When orthorhombic lithium gallium selenide (r2SCAN-optimized structure) is calculated with B3LYP, the calculated VBM–CBM gap is 3.5 eV. As measured, it has a band gap of 3.65 eV (single crystal, 298 K). When cubic cadmium fluoride is calculated with HSEsol (remark: of the electrons alone, at long wavelengths), the refractive index is 1.60 and the optical birefringence is 0.000. Experimentally, it has a refractive index of 1.57 (single crystal, at 1064 nm). When rock-salt cerium monosulfide is calculated with rVV10, the C33 is 206 GPa, the C44 is 28.2 GPa and the C66 is 28.2 GPa. We ran BLYP on orthoferrosilite (ferrous metasilicate) (remark: in its own antiferromagnetic order) and found that its total magnetic moment per atom is 0.0 Bohr magnetons per atom. When chalcostibite copper antimony disulfide is calculated with r2SCAN0, the ΔHf is -0.4 eV atom⁻¹. In experiments on it, the formation enthalpy is -126.9 kJ/mol, or -0.3288 eV/atom (powder, 298 K, EMF with a Cu+ solid electrolyte). When Ni3TeO6 (R3) is calculated with r2SCAN, corrected for spin-orbit coupling, the ΔHf is -1.2 eV atom⁻¹. As measured, it has a formation enthalpy of -1265 kJ/mol (powder, 298 K, transpiration vapour pressure). We ran r2SCAN+rVV10 on WAl4 (Cm) and found that its volume per atom is 16 Å^3/atom. We ran revPBE+D3 on platinum (Pt) and found that its lattice parameter a is 3.906 Å. When it is measured, a = 3.91 Å (fcc, X-ray diffraction). We ran r2SCAN+rVV10 on ZnS2 (Pa-3) and found that its E_coh is 3.15 eV atom⁻¹. When monoclinic sodium nickel oxide is calculated with PBEsol, at 300 K with vibrations, on the crystal relaxed again in that, the volume per atom is 10 Å^3/atom. Experiment gives it a volume of 9.98 Å³/atom (diffraction). When chalcopyrite-type zinc germanium phosphide (r2SCAN-optimized structure) is calculated with PBEsol (remark: on the structure from r²SCAN), the high-frequency dielectric constant is 12.3. In experiments on ZnGeP2 (I-42d), the electronic permittivity is 10.07 (chalcopyrite). When AlB2-type chromium diboride is calculated with r2SCAN+D4, the isotropic modulus of rigidity is 206 GPa, the Young's modulus (isotropic average) is 478 GPa, the Poisson coefficient ν in the isotropic approximation is 0.161, the C11 is 635 GPa, the C12 is 93.6 GPa and the C13 is 72.9 GPa. In experiments on it, the shear modulus is 175 GPa (single crystal, 300 K, rectangular parallelepiped resonance), the Young's modulus is 540 GPa, the Poisson's ratio is 0.206 (single crystal, 300 K, rectangular parallelepiped resonance), the C11 is 583.7 GPa (single crystal, 300 K, rectangular parallelepiped resonance), the C12 is 117.3 GPa (single crystal, 300 K, rectangular parallelepiped resonance) and the C13 is 119.7 GPa (single crystal, 300 K, rectangular parallelepiped resonance).